* NaYS2 [No. 166]: DFT (PBEsol) lattice parameter along the a axis 3.935 angstrom, cell parameter along the c axis 19.76 angstrom, D_calc 3.308 g/cc, mean nearest-neighbour distance 2.766 angstrom, mean Na–neighbor distance (6 nearest neighbors) 2.895 angstrom [expt.: a = 3.96 Å (X-ray diffraction)]